Calculated properties

| Compound | Symmetry | Case | Theory | Remark | Result | expt. |
|---|---|---|---|---|---|---|
| FeScC₂ | #38 | -0.8% biaxial strain in the (001) plane | DFT (PBEsol) | - | orbital moment of the most magnetic element 0.022 μB; energy relative to the unstrained cell 1.215 meV/atom; mean in-plane stress, positive in tension -2.324 GPa | - |
| AgCu7 | P2/m | - | DFT (PBEsol) | - | lattice constant a 4.444 Å; lattice constant b 2.603 Å; lattice constant c 8.514 Å; density 9.488 g/cm³; mean distance to the nearest neighbour 2.519 Å; β of the conventional cell 100.8 ° | - |
| In₂F₃ | #12 | +1.5% biaxial strain in the (001) plane | hybrid DFT (HSE06) | - | calculated band gap 2.13 eV | - |
| PtZnLa₂O₆ | #12 | - | hybrid DFT (HSE06) | - | calculated smallest direct gap 3.407 eV; hole mass (harmonic mean over directions) 1.733 m_e | - |
| tetragonal indium monotelluride | - | +2.4% uniaxial strain along [001], other dimensions held | hybrid DFT (HSE06) | - | calculated smallest direct gap 0.506 eV; median energy of the optical transitions 3.419 eV | unstrained InTe (tetragonal TlSe-type, I4/mcm): band gap = 0.4 eV (77 K, scanning tunnelling spectroscopy) |
| MnAu9Ni2 | P4/mmm | - | DFT (PBEsol) | - | net magnetic moment 0.36 μB/atom | - |
| PtIr4Al5 | P4/m | - | BLYP | doubtful: it includes the strain energy of another functional's geometry | formation energy -0.95 eV/atom | - |
| C₁₀Br₂₂ | #2 | - | rVV10 | doubtful: the cells may differ in a second way, such as a distortion that only some of them made, so their differences needn't come from the stated change; without LO-TO splitting | highest zone-center phonon frequency 1512 cm-1 | - |